Calculated properties

## Al4 W11 (-221) surface in P-1
r2SCAN results
WF: 4.83 eV

## Na5TbMo4O16 in I41/a
r2SCAN results
mean atomic volume: 14.2 Å³ per atom
experiment: volume = 14.33 Å³/atom (diffraction)